Computed values

| Compound | Symmetry | Method | Volume [Å³ per atom] | lab value |
|---|---|---|---|---|
| Y2Ni2Cu | Immm | r²SCAN | 17.8 | - |
| Pt2NiSi | Fmmm | r²SCAN | 13.3 | - |
| BaAu2SiS4 | I222 | r2SCAN+rVV10 | 24.0 | - |
| Y4Zr2In3N3 | C2/c | r²SCAN | 19.8 | - |
| Y3Pt8Zn | R3m | r²SCAN | 18.3 | - |
| Pt7Zn12 | Pbam | r²SCAN | 14.6 | volume 14.51 Å³/atom (diffraction) |
| Ag3TeSe | R-3m | r2SCAN+rVV10 | 27.2 | - |
| Cu3Au4Ga | Cmmm | r²SCAN | 15.9 | - |
| Li3La2PuSe6 | C2/m | r2SCAN+rVV10 | 25.1 | - |
| Ca3Ta2O8 | Cmce | r²SCAN | 15.2 | - |
| calcium manganite (CaMnO3) | Cmcm | r2SCAN+U | 10.3 | - |
| TlScPuBr6 | P-31c | r2SCAN+U | 36.7 | - |
| La6PuO12 | R-3 | r2SCAN+U | 16.6 | - |
| C14H12CdN8S2 | C2/c | r2SCAN+rVV10 | 11.1 | - |
| Rb2CeInBr6 | P21/c | r2SCAN+U | 39.6 | - |
| LiRaAs | P63/mmc | r2SCAN+rVV10 | 29.0 | - |
| Na2LiMnBr6 | P1 | r2SCAN+U+rVV10 | 26.2 | - |
| Sr3Zn2 | R-3c | r²SCAN | 37.8 | - |
| Sc8Cu2Au | C2/m | r²SCAN | 21.1 | - |
| NbVO4 | P2/c | r2SCAN+U | 10.9 | - |
| La2Mg3Pd2 | C2/m | r²SCAN | 23.9 | - |
| Ti2IrAl3 | P6_3/mmc | r²SCAN | 15.5 | - |
| ScAu2Sb | P4/mmm | r²SCAN | 19.9 | - |
| KMgInBr6 | P-31c | r2SCAN+rVV10 | 32.2 | - |
| Ba2PtZn3Ga4 | P-4m2 | r²SCAN | 21.8 | - |
| La2GaSi2 | Immm | r²SCAN | 23.7 | - |
| Sc5NiIn2 | Pbam | r²SCAN | 21.5 | - |
| Y2BiO5 | P21/c | r²SCAN | 13.7 | - |
| C2H10CrN2O4 | P2_12_12_1 | r2SCAN+U+rVV10 | 8.8 | volume 9.29 Å³/atom (293 K, diffraction) |
| Ca2Pd2ZnGa | Ibam | r²SCAN | 21.1 | - |
| Hg3SiTe2F6 | C2/m | r2SCAN+rVV10 | 19.0 | - |
| Zr2TiIr3 | Immm | r²SCAN | 17.2 | - |